{"formula": "NaIBr6", "sg": "No. 148", "xc": "DFT (PBEsol)", "static dielectric constant ε_0": 10.7}
{"formula": "PbCd4Te2Se3", "sg": "No. 8", "xc": "DFT (PBEsol)", "static dielectric constant ε_0": 12.6}
{"formula": "Ag3ZrF7", "sg": "Cm", "case": "on the lattice of Ag3TiF7", "xc": "r2SCAN meta-GGA", "static dielectric constant ε_0": 11.6}
{"formula": "defect stannite CdIn2Te4", "xc": "r2SCAN meta-GGA", "remark": "doubtful", "static dielectric constant ε_0": 11.6}
{"formula": "ordered Sc0.5Al0.5N", "sg": "No. 166", "case": "under 8 GPa pressure", "xc": "DFT (PBEsol)", "static dielectric constant ε_0": 28.5}
{"formula": "CaIn2SnO6 (calcium indium tin oxide)", "sg": "No. 146", "xc": "r2SCAN meta-GGA", "static dielectric constant ε_0": 11.3}
{"formula": "wolframite-type MgMoO4", "case": "under 6 GPa pressure", "xc": "r2SCAN meta-GGA", "static dielectric constant ε_0": 13.7, "observed": "MgMoO4 (C2/m) at ambient pressure: static permittivity = 7 (polycrystal, microwave measurement)"}
{"formula": "KAgF2 (potassium silver fluoride)", "sg": "No. 166", "xc": "r2SCAN meta-GGA", "static dielectric constant ε_0": 3.9}
{"formula": "Sr2OI2", "sg": "Ibam", "case": "+2% biaxial strain in the (100) plane", "xc": "r2SCAN meta-GGA", "static dielectric constant ε_0": 10.5}
{"formula": "Li2CdSnS4 (lithium cadmium tin sulfide)", "sg": "No. 121", "case": "+1.5% equibiaxial strain in (001)", "xc": "r2SCAN meta-GGA", "static dielectric constant ε_0": 7.9}
{"formula": "Cs3RbK2Au3Cl3", "sg": "Cm", "xc": "DFT (PBEsol)", "static dielectric constant ε_0": 6.4}
{"formula": "Mg3NSb", "sg": "No. 221", "xc": "DFT (PBEsol)", "remark": "doubtful", "static dielectric constant ε_0": 33.1}
{"formula": "ordered Sr0.25Ca0.75O", "sg": "No. 215", "xc": "r2SCAN meta-GGA", "static dielectric constant ε_0": 6.8}
{"formula": "ordered Ba0.5Sr0.5O2", "sg": "No. 38", "xc": "r2SCAN meta-GGA", "static dielectric constant ε_0": 7.5}
{"formula": "ordered SrSe0.8Te0.2", "sg": "No. 71", "case": "lattice parameters set to Ba5Se4Te values", "xc": "DFT (PBEsol)", "static dielectric constant ε_0": 19.6}
{"formula": "ordered Cs0.2Rb0.8F", "sg": "No. 12", "xc": "r2SCAN meta-GGA", "static dielectric constant ε_0": 6.6}
{"formula": "BaCu2S2 (barium copper sulfide)", "sg": "No. 141", "xc": "DFT (PBEsol)", "static dielectric constant ε_0": 14.0}
{"formula": "NaCd2ScSe3S", "sg": "No. 8", "xc": "DFT (PBEsol)", "static dielectric constant ε_0": 9.3}
{"formula": "InGa2Al2As5 (indium gallium aluminum arsenide)", "sg": "No. 44", "xc": "DFT (PBEsol)", "remark": "doubtful", "static dielectric constant ε_0": 14.5}
{"formula": "KHS", "sg": "No. 11", "case": "+2.4% equibiaxial strain in (001)", "xc": "r2SCAN meta-GGA", "static dielectric constant ε_0": 6.3}
{"formula": "Rb2GaF5 (rubidium gallium fluoride)", "sg": "No. 123", "xc": "DFT (PBEsol)", "static dielectric constant ε_0": 6.4}
{"formula": "Cs2CaH2F2", "sg": "No. 139", "case": "under 1 GPa pressure", "xc": "DFT (PBEsol)", "static dielectric constant ε_0": 8.1}
{"formula": "BaSrMgMoO6", "sg": "No. 216", "case": "under 10 GPa pressure", "xc": "DFT (PBEsol)", "static dielectric constant ε_0": 23.5}
{"formula": "BiInS3 (bismuth indium sulfide)", "sg": "No. 11", "case": "+0.8% equibiaxial strain in (010)", "xc": "DFT (PBEsol)", "static dielectric constant ε_0": 34.6}